- SnMn3 [P63/mmc, #194], +1% biaxial strain in the (0001) plane, other dimensions held: PBE magnetic moment 1.3 μ_B/atom
- Sn2ZnCdO6 [R3, #146], -1.5% uniaxial strain along [11-20]: r2SCAN atomic volume 12 Å^3/atom
- SnGe5Si10 [P1, #1], -3.6% uniaxial strain along [010]: GFN1-xTB (tight binding) strain energy 10.63 meV per atom, uniaxial stress (+ tensile, − compressive) -4.091 GPa
- GeBi2Se2Te2 [I-4m2, #119], at 8 GPa: PET-OMat-S (machine-learned potential) atomic volume 28 Å^3/atom
- Cu3Au-type Ni3Pt, at 8 GPa: PBE (remark: without LO-TO splitting) ω_max(Γ) 269 cm⁻¹
- SnSi3C2Ge2 [P3m1, #156]: SCAN density of states N(E) averaged over approximately E_F ± 0.2 eV 0.213 states/eV per atom
- MnFe2CoNi8 [C2/m], +2% uniaxial strain along [100], other dimensions held: PBE average nearest-neighbor distance 2.495 Å, shortest center-to-vertex distance in the Mn coordination polyhedron 2.501 Å, distance from Mn to its farthest first-shell neighbor 2.551 Å
- W3Nb2 [I4/mmm, #139]: optB88-vdW density of states N(E) averaged over approximately E_F ± 0.2 eV 0.536 states/eV per atom
- LiNaSe2 [P3m1, #156]: PBEsol theoretical electronic band gap 0.3 eV
- Si2GeO6 [C2, #5]: GLLB-SC (remark: doubtful) hole conductivity effective mass (directional harmonic mean) 4.064 m_0
- AgAlO2 (silver aluminum oxide) [Pna21, #33], +1.2% biaxial strain in the (010) plane: PBEsol (remark: without LO-TO splitting) ω_max(Γ) 838 cm⁻¹; vs experiment: unstrained AgAlO2 (3-layer polytype, R-3m): highest zone-centre phonon 711 cm⁻¹ (powder, Raman)
- MoHf2C3 [P63mc]: PET-OMat-S (machine-learned potential) Hill shear modulus 40.67 GPa, isotropic Young's modulus in the Voigt–Reuss–Hill (VRH) scheme 112.8 GPa, second-order elastic constant C11 238.3 GPa, second-order elastic constant C12 175.5 GPa, second-order elastic constant C13 137.7 GPa, second-order elastic constant C33 169.3 GPa
- Ga3InO6 [Cm, #8], +2.25% uniaxial strain along [010], other dimensions held: PBE strain energy 4.779 meV per atom, uniaxial stress (+ tensile, − compressive) 5.991 GPa
- TaScBa2O6 [P4/mmm, #123]: LDA crystallographic density D_x 7.373 g/cc, average nearest-neighbor distance 2.144 Å, cell parameter a 4.048 Å, avg. NN distance at the Sc site (6 neighbors) 2.072 Å
- perovskite AlTi3C: r2SCAN (remark: without LO-TO splitting) ω_max(Γ) 693 cm⁻¹
- SnSi7C8 [P3m1, #156]: r2SCAN theoretical minimum direct band gap 2.754 eV